Simulation summary

| crystal | space group | case | method | bulk elastic modulus [GPa] | measured |
|---|---|---|---|---|---|
| zinc-blende CuBr | - | - | LDA+U | 57 | bulk modulus 38.7 GPa |
| BaAuP | I-4m2 | on the lattice of SrAuP | DFT-r2SCAN | 100 | - |
| Ru2Co2Ag | I4mm | - | PET-OMat-S (machine-learned potential) | 171 | - |
| HfGe | Pnma | - | DFT-r2SCAN | 137 | - |
| Li2In2SiS6 | Cc | - | DFT-HSE06 | 29 | - |
| rock-salt YSe | Fm-3m | - | DFT-r2SCAN | 85 | bulk modulus 82 GPa (powder, high-pressure energy-dispersive XRD) |
| ordered Ge2.5Si2.5C | Cm | - | PET-OMat-S (machine-learned potential) | 88 | - |
| simple cubic Sn | - | - | rev-vdW-DF2 | 42 | Sn (I41/amd): bulk modulus 53 GPa |